r2SCAN with spin-orbit coupling predicts that SbSeI (Pnma) has a spin splitting at the valence edge in r2SCAN of 0.000 meV, a Rashba coefficient of the valence edge in r2SCAN of 0.00 eV Å, a spin splitting at the conduction edge in r2SCAN of 0.000 meV, a Rashba coefficient of the conduction edge in r2SCAN of 0.00 eV Å and a valley splitting of the valence edge in r2SCAN of 0.000 meV. As measured, SrGe2 (P-3m1) has a volume of 25.11 Å³/atom (diffraction). r2SCAN+rVV10 predicts that orthorhombic SrGe2 has a volume of 27 Å³/atom.